DFT results

1. tetragonal PdAuIn4 (P4/mmm): HSEsol calculated band gap E_g 0.00 eV
2. tetragonal Sr4Ti3O10 (I4/mmm), +1% biaxial strain in (001), no Poisson relaxation: r²SCAN lowest optical phonon frequency at Γ (imaginary shown as negative) -110.8 1/cm, average high-frequency dielectric constant 5.093, n_avg (long-wavelength limit, mean over directions) 2.257, linear birefringence (e-ray index minus o-ray index) -0.034 [measured: unstrained Sr4Ti3O10 (I4/mmm): electronic permittivity 4.7 (powder, infrared reflectivity fit)]
3. tetragonal ordered Zn0.5Hg0.5S (P-4m2): GGA-PBEsol volume 22.2 Å^3/atom
4. tetragonal LiO (P42/mnm), (001) in-plane biaxial strain of -1%: GGA-PBEsol strain energy 0.594 meV atom⁻¹, mean in-plane normal stress in the tension-positive convention -0.559 GPa
5. trigonal ordered HfSe0.5S1.5 (P-3m1): r²SCAN+D3(BJ) lattice thermal conductivity at 300 K, averaged over x, y and z 9.571 W/mK, κ_L (⊥ c, 300 K) 12.92 W/mK, lattice thermal conductivity κ_L along c at 300 K 2.876 W/mK, orientation-averaged phonon thermal conductivity at 300 K for isotopically pure material 9.631 W/mK
6. rhombohedral PbBi2ZrO6 (R3): B3PW91 calculated E_g (direct) 3.918 eV
7. monoclinic BaZnCd (C2/m): HSE06 formation enthalpy -0.26 eV per atom
8. Ta4NbW (C2/m): r²SCAN volume 17.6 Å^3/atom
9. orthorhombic YAlO3 (Imma), -2% [100] uniaxial strain: GGA-PBEsol strain energy 4.425 meV atom⁻¹, axial stress under uniaxial loading (tensile positive) -7.120 GPa
10. Nb5Sn (Cmmm): r²SCAN volume 18.5 Å^3/atom
11. cubic ordered Mo0.5W0.5V2 (F-43m): GGA-PBEsol Hill-averaged Poisson ratio 0.332, aggregate compressional wave velocity V_P 6.109 km s⁻¹, transverse sound velocity v_t of the polycrystalline aggregate 3.062 km s⁻¹, Debye temperature from elastic wave velocities 425.8 K
12. pyrite PtN2, under uniaxial strain of +1.5% in the [001] direction, other dimensions fixed: sX-LDA calculated E_g (direct) 1.875 eV
13. PtNi2Ga (P4/mmm): mBEEF formation enthalpy -0.47 eV per atom
14. tetragonal BaAgZnGa2 (I-4m2): HSE06 lowest optical phonon frequency at Γ (imaginary shown as negative) 48.94 1/cm
15. BaSr3Ni4Si4 (I4mm): r²SCAN+SOC volume 24.5 Å^3/atom
16. cubic ordered In0.25Al0.75Sb (P-43m): LDA volume 30.0 Å^3/atom